Simulation summary

r2SCAN+U run on Mn3Ba5O12 in R-3m finished: formation energy = -2.45 eV per atom
r2SCAN+U run on MnCoO2 in Pna2_1 finished: energy above competing phases = 17 meV/atom
r2SCAN+U+rVV10 fit to orders, Monte Carlo run on NiKCl3 in I4/mcm finished: Néel temperature by the fit to orders = 317 K
r2SCAN+rVV10 run on IrThCl in P4/nmm finished: magnetic moment = 0.00 μB per atom
r²SCAN run on Pb2OF2 in P-3m1 finished: magnetic moment = 0.00 μB per atom
r2SCAN+rVV10 run on PdPtCuZn in I4/mmm finished: formation energy = -0.42 eV per atom
r²SCAN run on RhF6 in R-3 finished: volume = 13.9 Å³ per atom
r2SCAN+rVV10 run on SnRbIO6 in P6_322 finished: computed least direct gap = 3.24 eV
r2SCAN+U run on MnNaO2 in Cmcm finished: bulk modulus = 103 GPa
r²SCAN run on EuMg2H6 in P4/mmm finished: shear modulus = 26.7 GPa, Young's modulus = 67 GPa
GGA-PBE run on Zn4N2ICl in Pc finished: magnetic moment = 0.00 μB per atom
r²SCAN run on NaCu2F6 in Imma finished: magnetic moment = 0.03 μB per atom
r2SCAN+rVV10 run on KAs in P212121 finished: volume = 30.5 Å³ per atom; vs expt.: volume 34.11 Å³/atom (diffraction)
HSE run on WTi2Li2OF14 in Cc finished: computed least direct gap = 4.86 eV
optB86b-vdW run on AcOBr in P4/nmm finished: volume = 23.0 Å³ per atom; vs expt.: volume 22.62 Å³/atom (diffraction)
HSE run on RbCdZrF7 in P21/m finished: computed band gap = 7.77 eV
the filling of voids (a learned potential's choice of filling) run on VSrF6 in Fm-3m, element: K finished: K atoms taken up per formula unit = 1
r2SCAN+rVV10 run on CdNa2Cl4 in Cmmm finished: magnetic moment = 0.00 μB per atom
GW (G0W0@r2SCAN) run on Al3BN4 in I-42m finished: computed band gap = 4.98 eV
r2SCAN linear response, Monte Carlo run on VLiF3 in R-3, transition: Néel finished: Néel temperature by linear response = 209 K
GGA-PBE run on Fe9Ti3Si4 in Pm-3m finished: volume = 11.3 Å³ per atom
r2SCAN+rVV10 run on Bi2CdO6 in P-31m finished: density = 8.31 g/cm³, energy above competing phases = 70 meV/atom, cohesive energy = 3.63 eV/atom
r2SCAN+rVV10 run on MgBaGe in P4/nmm finished: magnetic moment = 0.00 μB per atom
GGA-PBE run on Ti5Nb7Sn4 in P2 finished: formation energy = -0.22 eV per atom